First-principles data

Compound  Space group  Case  Theory  Remark  Computed band gap [eV]  observed
wurtzite HgTe  P6$_3$mc  (11$\bar{2}$0) in-plane biaxial strain of +2.4%  PBE  -  0.00  unstrained HgTe (F-43m): band gap = 0 eV (a semimetal, at an unstated temperature)
scandium gallium phosphide ScGaP$_2$  P3m1  -  RPBE  -  1.13  -
In$_3$Ga$_2$P$_3$As$_2$  Imm2  -  HSE06  -  1.40  -
strontium palladium oxide Sr$_2$PdO$_3$  Immm  [001] axis strained by +2%, remaining dimensions unchanged  HSE06@PBE  -  1.84  -
Sr$_2$AsF  P4/mmm  -  r²SCAN  -  0.40  -
W-Ag compound WAg  Pm$\bar{3}$m  P = 8 GPa  r²SCAN  -  0.00  -
NiNb2O6  P-1  on the lattice of NiV2O6  HSE06  -  3.10  unstrained NiNb2O6 (columbite-type orthorhombic, Pbcn): band gap = 2.2 eV
Cu  I4/mmm  -  PBEsol  -  0.00  Cu (phase not stated): band gap = 0 eV (a metal, no gap)
cubic spinel Mn$_3$O$_4$  Fd$\bar{3}$m  -  PBEsol  -  0.00  -
PdTeSe  P2$_1$/c  [001] axis strained by +1.6%, remaining dimensions unchanged  PBEsol  -  0.00  -
Pb$_2$SSe  -  atomically thin sheet  WC  -  1.26  -
rutile TiO$_2$  P4$_2$/mnm  -  GLLB-SC  -  3.82  band gap = 3.0 eV (rutile, direct)
strontium hafnium zirconium oxide Sr$_2$HfZrO$_6$  I4/m  (001) in-plane biaxial strain of -1%  HSE06@PBE  -  5.71  -
mercury zinc telluride Hg$_2$ZnTe$_3$  Imm2  +1.5% biaxial (010) strain at constant perpendicular cell length  PBE  -  0.00  -
GeSi$_3$  P$\bar{6}$m2  (11$\bar{2}$0) in-plane biaxial strain of -0.75%  PBEsol  doubtful: the gap is so narrow that the bands may be crossed or inverted  0.06  -
aluminum tantalum oxide AlTaO$_4$  P$\bar{4}$m2  -  HSE06@PBE  -  4.97  -
GeSiO$_4$  P2$_1$/c  -  PBEsol  -  2.98  -
lithium oxide Li$_2$O  Pn$\bar{3}$m  -  vdW-DF-C09  -  2.60  Li2O (Fm-3m): band gap = 8.0 eV (single crystal)
lead cadmium tin selenide Pb$_2$Cd$_2$SnSe$_5$  R3m  -  PBEsol  doubtful: the gap is so narrow that the bands may be crossed or inverted  0.12  -
Ti3Zn  Pmm2  -0.75% biaxial strain in the (001) plane  LDA (VWN)  -  0.00  -
lithium titanium fluoride Li$_2$TiF$_6$  P4$_2$/mnm  [100] axis strained by -1.5%, remaining dimensions unchanged  B3LYP  -  6.82  -
GeSi$_6$  R3m  -  GFN1-xTB (tight binding)  -  0.47  -
ZrSi$_3$O$_8$  Pmmm  -  PBE  -  1.15  -
GaB5N6  P-62m  -1.6% biaxial strain in the (11-20) plane  r2SCAN+D3(BJ)  -  4.41  -
HfZr3O8  P-4m2  -  GW (G0W0@PBEsol)  -  5.75  -
tungsten molybdenum oxide WMoO$_6$  Pm  sheared by +0.75% between the [100] and [010] axes  LDA  -  1.23  -
AlBN2  P3m1  -1% uniaxial strain along [11-20]  HSEsol  -  5.27  -
In4Te3  R-3m  -  r²SCAN  -  0.00  In4Te3 (Pnnm): band gap = 0.48 eV
SnSTe  R3m  lattice parameters set to ReSTe values  r2SCAN+D3(BJ)  -  0.00  -
cadmium indium gallium selenide CdInGaSe$_4$  P222  -  LDA  -  0.81  -
indium gallium selenide InGaSe$_2$  P$\bar{6}$m2  -  PBE0  -  1.96  -
lithium sodium copper selenide LiNa$_2$CuSe$_2$  P$\bar{6}$m2  -  PBEsol  -  0.27  -